{"compound": "SrCuN (strontium copper nitride)", "space_group": "P63/mmc, hexagonal", "method": "vdW-DF2", "ΔEf [eV/atom]": -0.43}
{"compound": "SnMo3S8", "space_group": "P-6m2", "method": "PBE", "remark": "doubtful: it includes the strain energy of another functional's geometry", "ΔEf [eV/atom]": -0.61}
{"compound": "CsCl-type HgMn", "space_group": "Pm-3m, cubic", "measured": "formation enthalpy = -1 kcal/mol, or -0.0217 eV/atom", "method": "BLYP", "remark": "doubtful: it includes the strain energy of another functional's geometry", "ΔEf [eV/atom]": 0.25}
{"compound": "ordered MgSe0.75S1.25", "space_group": "P1, triclinic", "method": "MACE-MPA-0 (machine-learned potential)", "ΔEf [eV/atom]": -0.78}
{"compound": "CuAlSn2O6 (copper aluminum tin oxide)", "space_group": "Pmm2, orthorhombic", "method": "PBEsol", "ΔEf [eV/atom]": -1.49}
{"compound": "Sc4InAlN6 (scandium indium aluminum nitride)", "space_group": "C2/m, monoclinic", "method": "PBE", "ΔEf [eV/atom]": -1.33}
{"compound": "Pb2LaNbO6 (lead lanthanum niobium oxide)", "space_group": "C2/m, monoclinic", "method": "MACE-MPA-0 (machine-learned potential)", "ΔEf [eV/atom]": -2.37}
{"compound": "rocksalt scandium monosulphide", "space_group": "Fm-3m, cubic", "measured": "formation enthalpy = -413 kJ/mol (powder, 298 K, mass-loss Knudsen effusion)", "method": "PET-MAD-S 1.6 (machine-learned potential)", "ΔEf [eV/atom]": -2.15}
{"compound": "InBGaAl2As5", "space_group": "R3m, rhombohedral", "method": "PBEsol", "ΔEf [eV/atom]": -0.12}
{"compound": "TaVO5 (tantalum vanadium oxide)", "space_group": "I4mm, tetragonal", "method": "PBE", "remark": "doubtful: it includes the strain energy of another functional's geometry", "ΔEf [eV/atom]": -2.43}
{"compound": "CsInMoS4 (cesium indium molybdenum sulfide)", "space_group": "F-43m, cubic", "method": "r2SCAN", "ΔEf [eV/atom]": -0.59}
{"compound": "SnSi7C4Ge4", "space_group": "P3m1, trigonal", "method": "PBE", "remark": "doubtful: it includes the strain energy of another functional's geometry", "ΔEf [eV/atom]": 0.29}